DFT results

Compound & Symmetry & observed & Method & Cell volume per atom [Å³ per atom] \\
\hline
Cs$_{2}$OsO$_{2}$F$_{4}$ & C2/m & - & r²SCAN & 18.8 \\
Ba$_{3}$Sr$_{2}$CaO$_{6}$ & P-62m & - & rigid-ion Morse (force field) & 18.2 \\
Y$_{4}$Ni$_{6}$TlInGe$_{8}$ & I-42m & - & r2SCAN+rVV10 & 17.1 \\
Cu$_{3}$VSeS$_{3}$ & R3m & - & r²SCAN & 20.0 \\
Zr2TiPt2NiGe3 & Imm2 & - & HSE06 & 17.9 \\
LiIn$_{2}$BiSe$_{2}$ & I-4m2 & - & optB88-vdW & 31.1 \\
NaAlF$_{4}$ & Cmcm & volume = 11.84 Å³/atom (diffraction) & PET-MAD-S 1.6 (machine-learned potential) & 11.8 \\
InGa$_{4}$P$_{3}$As$_{2}$ & Imm2 & - & PBEsol & 22.1 \\
InAl$_{3}$P$_{2}$SbAs & Cm & - & r²SCAN & 24.3 \\
HfNiGe & Pnma & - & r2SCAN+rVV10 & 15.0 \\
TiTaNi$_{2}$Al$_{2}$Si$_{2}$ & Pmm2 & - & optB86b-vdW & 13.8 \\
SnPb$_{5}$S$_{3}$Te$_{3}$ & Cm & - & PET-OMat-S (machine-learned potential) & 31.5 \\
ScNi$_{8}$P$_{2}$ & C2/m & - & r2SCAN+rVV10 & 11.5 \\
Au3In3S3TeSe2 & Cm & - & PBEsol & 26.8 \\
Fe$_{8}$Co & I4/mmm & - & PBEsol & 10.9 \\
Zr$_{2}$NiZn$_{3}$ & P6$_{3}$/mmc & - & r²SCAN & 15.6 \\
Ag$_{3}$In & Pmmn & Ag3In (Pm-3m): volume = 17.79 Å³/atom (diffraction) & PET-OMat-S (machine-learned potential) & 19.0 \\
HfSe$_{5}$ & Cmcm & - & HSE06+D3(BJ) & 24.4 \\
SrMgZn$_{2}$Si$_{2}$ & P-3m1 & - & r²SCAN & 20.1 \\
InNbO4 & P2/c & volume = 11.96 Å³/atom (diffraction) & PBEsol & 12.1 \\
Cs$_{4}$TeSe$_{5}$ & Cm & - & PET-OMAD-S+D3(BJ) (machine-learned potential) & 33.0 \\
Gd$_{2}$B$_{3}$C$_{2}$ & Cmmm & - & r²SCAN & 12.5 \\
GaGeO$_{3}$ & P-31m & - & PBEsol & 12.5 \\
WS2O & P6/mmm & - & PBEsol & 22.6 \\
Co$_{2}$Ni$_{2}$GeSi$_{3}$ & Fmm2 & - & PBEsol & 11.5 \\
La$_{2}$FeGaC & P4/mmm & - & PBEsol & 20.4 \\
Mg$_{2}$Tl & P-62m & - & PBEsol & 22.9 \\
ScPd$_{2}$Pb & Fm-3m & - & r²SCAN & 18.4 \\
InGa$_{3}$N$_{3}$As & Cm & - & PBEsol & 14.9 \\
BaSrLa$_{2}$Al$_{4}$O$_{12}$ & I4/mmm & - & r²SCAN & 11.2 \\
HgSbAs & P3m1 & - & PBEsol & 24.7 \\
Ti$_{4}$Ru$_{3}$ & R-3 & - & r²SCAN & 14.7 \\